Simulation summary

ordered In0.5Ga0.5S (space group P-6m2) by PBE+D3(BJ) → lowest ω_opt(Γ) (< 0 if imaginary) 22.14 1/cm
Zr3O (space group P6_322), -1.5% [11-20] uniaxial strain by GGA-PBEsol → volume per atom 17.4 Å3/atom [experiment: unstrained Zr3O (R-3c): volume 17.83 Å³/atom (diffraction)]
ordered PtNiGe0.5Si1.5 (space group Pm), +2% [100] uniaxial strain by GGA-PBEsol → unit-cell edge length a 5.501 Å, unit-cell parameter b 3.427 Å, c-axis length 5.809 Å, mass density 10.07 g/cm^3, average nearest-neighbor distance 2.347 Å, d_min(Pt–first shell) 2.381 Å
CdSnSbBi (space group Pmm2), (100) plane strained biaxially by -3% by rev-vdW-DF2 → density of states N(E) averaged over approximately E_F ± 0.2 eV 0.454 states/eV per atom, average Fermi velocity 6.987 10⁵ m/s, avg. in-plane stress (+ = tension) -1.226 GPa
PbCdTe2 (space group R-3m) by GGA-PBEsol → incompressibility 50 GPa
MnBO3 (space group R-3) by MACE-MPA-0 (machine-learned potential) → incompressibility 130 GPa
GaYN2 (space group P3m1) by SevenNet-0+D3(BJ) (machine-learned potential) (remark: doubtful: it relaxed to a cell whose proportions differ from the given one's by over 8%) → incompressibility 123 GPa
Fe2CoPt5 (space group P4/mmm) by GGA-PBEsol → electron spin polarization in an energy window around E_F -22.98 %, highest spin moment of any atom 3.164 μB
Ga2AlN2As (space group P3m1), at the lattice parameters of Ga2AlN2P by GGA-PBEsol → average nearest-neighbor distance 1.995 Å, average distance from the As site to its 4 nearest neighbors 2.317 Å
ZrPtSe4 (space group P2/m), -1.5% [100] uniaxial strain by LDA → theoretical energy gap 0.00 eV
fluorite CdF2 (space group Fm-3m) by HSE → theoretical minimum direct energy gap 5.340 eV [experiment: smallest direct gap 8.7 eV]
Ti2PdCoSi4 (space group Pm) by GGA-PBE (remark: doubtful: it includes the strain energy of another functional's geometry) → formation energy per atom -0.45 eV/atom